Calculated properties

## Ge5C3 (Cm)
r²SCAN results
lattice constant a: 10.99 Å
length of lattice vector b: 3.409 Å
length of lattice vector c: 6.225 Å
D_calc: 5.736 g/cm^3
average nearest-neighbor distance: 1.912 Å
lattice parameter β (conventional cell): 97.88 °

## ZrSi2CGe2 (Imm2), -3% biaxial strain in the (100) plane
r²SCAN results
lattice constant a: 3.317 Å
length of lattice vector b: 3.766 Å
length of lattice vector c: 17.59 Å
D_calc: 4.605 g/cm^3
average nearest-neighbor distance: 2.159 Å
minimum first-shell coordination distance d_min of Ge: 2.332 Å

## SnSe2O6 (P2_1/c)
HSE06 results
lattice constant a: 4.852 Å
length of lattice vector b: 8.580 Å
length of lattice vector c: 7.197 Å
D_calc: 4.469 g/cm^3
average nearest-neighbor distance: 1.732 Å
lattice parameter β (conventional cell): 112.4 °
experiment: a = 4.784, b = 8.529, c = 6.943 Å (single crystal, single-crystal X-ray diffraction, on the paper's own axes), density = 4.68 g/cm³ (β, monoclinic, single crystal, calculated from X-ray cell)

## SnHgK2Se4 (I-42m), at 1 GPa
r²SCAN results
lattice constant a: 7.994 Å
length of lattice vector c: 6.989 Å
D_calc: 5.305 g/cm^3
average nearest-neighbor distance: 2.775 Å
minimum first-shell coordination distance d_min of Se: 2.550 Å
longest Se bond length in the first coordination shell: 2.722 Å
experiment: SnHgK2Se4 (tetragonal) at ambient pressure: density = 5.237 g/cm³ (203 K, X-ray density); SnHgK2Se4 (I-42m) at ambient pressure: a = 8.068, c = 6.95 Å (diffraction)

## CoVGe (P6_3/mmc)
r²SCAN results
lattice constant a: 4.086 Å
length of lattice vector c: 5.078 Å
D_calc: 8.256 g/cm^3
average nearest-neighbor distance: 2.419 Å
minimum first-shell coordination distance d_min of Ge: 2.359 Å
longest Ge bond length in the first coordination shell: 2.679 Å

## IrSF (P3m1), at 4 GPa
HSE06+D3 results
lattice constant a: 3.327 Å
length of lattice vector c: 4.536 Å
D_calc: 9.290 g/cm^3
average nearest-neighbor distance: 2.236 Å
minimum first-shell coordination distance d_min of Ir: 2.234 Å
longest Ir bond length in the first coordination shell: 2.240 Å

## NbTaMg4N6 (C2)
r²SCAN results
lattice constant a: 5.353 Å
length of lattice vector b: 9.257 Å
length of lattice vector c: 5.349 Å
D_calc: 6.055 g/cm^3
average nearest-neighbor distance: 2.126 Å
lattice parameter β (conventional cell): 109.7 °

## GaHf2Sb3 (P-4m2), at 1.5 GPa
r²SCAN results
lattice constant a: 3.892 Å
length of lattice vector c: 8.640 Å
D_calc: 10.05 g/cm^3
average nearest-neighbor distance: 2.886 Å
minimum first-shell coordination distance d_min of Hf: 2.953 Å
longest Hf bond length in the first coordination shell: 3.071 Å
experiment: GaHf2Sb3 (P-4m2) at ambient pressure: a = 3.898, c = 8.627 Å (X-ray powder diffraction)

## Zr3C2N (P-3m1)
GGA-PBEsol results
lattice constant a: 3.278 Å
length of lattice vector c: 8.025 Å
D_calc: 6.932 g/cm^3
average nearest-neighbor distance: 2.300 Å

## MgCaTe2 (R-3m), -1.2% biaxial strain in the (0001) plane
r²SCAN results
lattice constant a: 4.304 Å
length of lattice vector c: 21.61 Å
D_calc: 4.594 g/cm^3
average nearest-neighbor distance: 3.028 Å
minimum first-shell coordination distance d_min of Te: 2.985 Å
longest Te bond length in the first coordination shell: 3.157 Å

## Ti2AgAl3 (R-3m)
r²SCAN results
lattice constant a: 5.231 Å
length of lattice vector c: 12.34 Å
D_calc: 4.848 g/cm^3
average nearest-neighbor distance: 2.683 Å

## PtSnHf2Se8 (P2/m)
r2SCAN+D3(BJ) results
lattice constant a: 6.465 Å
length of lattice vector b: 3.755 Å
length of lattice vector c: 12.25 Å
D_calc: 7.274 g/cm^3
average nearest-neighbor distance: 2.623 Å
lattice parameter β (conventional cell): 90.77 °

## In3SbSe2 (I4/mmm), +0.8% uniaxial strain along [110]
GGA-PBEsol results
lattice constant a: 4.194 Å
length of lattice vector c: 17.43 Å
D_calc: 6.759 g/cm^3
average nearest-neighbor distance: 2.834 Å
minimum first-shell coordination distance d_min of In: 2.776 Å
longest In bond length in the first coordination shell: 2.981 Å

## WNbSSe3 (P3m1), -1.6% biaxial strain in the (0001) plane
r2SCAN+D3(BJ) results
lattice constant a: 3.294 Å
length of lattice vector c: 12.82 Å
D_calc: 7.526 g/cm^3
average nearest-neighbor distance: 2.508 Å
minimum first-shell coordination distance d_min of Nb: 2.446 Å
longest Nb bond length in the first coordination shell: 2.577 Å

## GaPSe4 (P-42c)
HSE06+D3 results
lattice constant a: 6.088 Å
length of lattice vector c: 9.289 Å
D_calc: 4.019 g/cm^3
average nearest-neighbor distance: 2.251 Å

## Al2GaInN4 (R-3m), at 10 GPa
r²SCAN results
lattice constant a: 2.960 Å
length of lattice vector c: 29.30 Å
D_calc: 6.598 g/cm^3
average nearest-neighbor distance: 2.068 Å
minimum first-shell coordination distance d_min of Al: 2.028 Å
longest Al bond length in the first coordination shell: 2.045 Å

## FeCeGe3 (I4mm)
r²SCAN results
lattice constant a: 4.261 Å
length of lattice vector c: 9.888 Å
D_calc: 7.654 g/cm^3
average nearest-neighbor distance: 2.432 Å
minimum first-shell coordination distance d_min of Ge: 2.240 Å
longest Ge bond length in the first coordination shell: 2.311 Å
experiment: a = 4.332, c = 9.955 Å

## Al2In2PSb3 (R3m), -2% biaxial strain in the (0001) plane
r²SCAN results
lattice constant a: 4.288 Å
length of lattice vector c: 43.62 Å
D_calc: 4.876 g/cm^3
average nearest-neighbor distance: 2.603 Å
minimum first-shell coordination distance d_min of Al: 2.379 Å
longest Al bond length in the first coordination shell: 2.654 Å

## HfTaNi4Si4 (Cmmm), at 10 GPa
r²SCAN results
lattice constant a: 5.061 Å
length of lattice vector b: 9.692 Å
length of lattice vector c: 5.057 Å
D_calc: 9.459 g/cm^3
average nearest-neighbor distance: 2.320 Å
minimum first-shell coordination distance d_min of Ta: 2.769 Å

## ScGaAl2N4 (P3m1)
r²SCAN results
lattice constant a: 3.217 Å
length of lattice vector c: 10.40 Å
D_calc: 4.003 g/cm^3
average nearest-neighbor distance: 1.931 Å
minimum first-shell coordination distance d_min of Sc: 2.012 Å
longest Sc bond length in the first coordination shell: 2.159 Å

## tetragonal yttrium orthoniobate, +1.5% uniaxial strain along [001]
r²SCAN results
lattice constant a: 5.184 Å
length of lattice vector c: 11.15 Å
D_calc: 5.450 g/cm^3
average nearest-neighbor distance: 1.949 Å
minimum first-shell coordination distance d_min of O: 1.872 Å
longest O bond length in the first coordination shell: 1.872 Å
experiment: unstrained YNbO4 (fergusonite, tetragonal, I41/a): density = 5.7 g/cm³ (natural mineral); unstrained YNbO4 (scheelite, I41/a): a = 5.16, c = 10.91 Å

## Al2GaN3 (P6_3mc), +0.5% biaxial strain in the (0001) plane
r²SCAN results
lattice constant a: 3.147 Å
length of lattice vector c: 15.13 Å
D_calc: 4.239 g/cm^3
average nearest-neighbor distance: 1.903 Å
minimum first-shell coordination distance d_min of Al: 1.895 Å
longest Al bond length in the first coordination shell: 1.907 Å

## hexagonal molybdenum monophosphide
r²SCAN results
lattice constant a: 3.236 Å
length of lattice vector c: 3.179 Å
D_calc: 7.309 g/cm^3
average nearest-neighbor distance: 2.453 Å
minimum first-shell coordination distance d_min of P: 2.453 Å
longest P bond length in the first coordination shell: 2.453 Å
experiment: a = 3.23, c = 3.2 Å (WC type), density = 7.34 g/cm³ (hexagonal, 298 K)

## SnAlMn (Pnma), +0.8% biaxial strain in the (001) plane
HSE06 results
lattice constant a: 6.562 Å
length of lattice vector b: 3.255 Å
length of lattice vector c: 8.544 Å
D_calc: 7.303 g/cm^3
average nearest-neighbor distance: 2.603 Å
minimum first-shell coordination distance d_min of Mn: 2.582 Å